First-principles data

CsCl-type HfCo
functional: r²SCAN+rVV10
mean atomic volume: 15.7 Å³/atom
measured: volume 15.84 Å³/atom (diffraction)

TaSbO5 (space group P4/nmm)
functional: MACE-MPA-0 (machine-learned potential)
mean atomic volume: 14.5 Å³/atom

otavite (CdCO3) (space group R-3c), at 3 GPa
functional: r²SCAN
mean atomic volume: 11.3 Å³/atom
measured: CdCO3 (R-3c) at ambient pressure: volume 11.39 Å³/atom (diffraction)

BeHg2Zn2Te5 (space group R3m)
functional: r²SCAN
mean atomic volume: 30.1 Å³/atom

NbBi2KO6 (space group C2/m)
functional: HSE
mean atomic volume: 16.3 Å³/atom

Nb2In (space group I4/mmm)
functional: r²SCAN-L
mean atomic volume: 19.5 Å³/atom

Z phase (CrTaN)
functional: OFR2
mean atomic volume: 10.9 Å³/atom

ZrHf3C2N2 (space group Cmmm)
functional: PET-OMat-S (machine-learned potential)
mean atomic volume: 12.2 Å³/atom

Zr3Au2Ga (space group P4/mmm)
functional: OFR2
mean atomic volume: 18.7 Å³/atom

Hg5S4Te (space group I-4m2)
functional: r²SCAN
mean atomic volume: 27.8 Å³/atom

Sn2HgMgAs3P (space group P1), +0.75% (001) biaxial strain
functional: LDA
mean atomic volume: 26.4 Å³/atom

AlGaRu2 (space group P4/mmm)
functional: GGA-PBEsol
mean atomic volume: 13.3 Å³/atom

BiSb3O8 (space group C2), +2% (001) biaxial strain
functional: r²SCAN
mean atomic volume: 13.3 Å³/atom

ZrNa2As2 (space group P-3m1)
functional: TPSS
mean atomic volume: 23.5 Å³/atom

LaCaBa10 (space group I4/mmm)
functional: HSE
remark: doubtful: it relaxed to a cell whose proportions differ from the given one's by over 8%
mean atomic volume: 62.5 Å³/atom

Zn2Hf (space group P6/mmm)
functional: r²SCAN
mean atomic volume: 16.5 Å³/atom
measured: Zn2Hf (Fd-3m): volume 16.34 Å³/atom (diffraction)

WO3 (space group P-42_1m), -0.75% (100) biaxial strain
functional: r²SCAN
mean atomic volume: 13.7 Å³/atom
measured: unstrained WO3 (P21/c): volume 13.22 Å³/atom (diffraction)

Sc2HfCu (space group P4/mmm), +0.5% uniaxial strain along [001]
functional: HSE12s+SOC
mean atomic volume: 20.8 Å³/atom

BiMg2Ag3O6 (space group C2/m)
functional: r²SCAN
mean atomic volume: 13.5 Å³/atom

Cs2Cu2SSe (space group Amm2)
functional: r²SCAN+D3(BJ)-ATM
mean atomic volume: 34.4 Å³/atom

PbRhTiLi (space group F-43m)
functional: rev-vdW-DF2
mean atomic volume: 16.1 Å³/atom

CSi9 (space group I-4)
functional: LDA
mean atomic volume: 17.2 Å³/atom

Zr3N4 (space group C2/m)
functional: GGA-PBEsol
mean atomic volume: 13.3 Å³/atom
measured: Zr3N4 (I-43d): volume 10.94 Å³/atom (diffraction)

Au2CaSnS3Te (space group Cm)
functional: GGA-PBEsol
mean atomic volume: 25.6 Å³/atom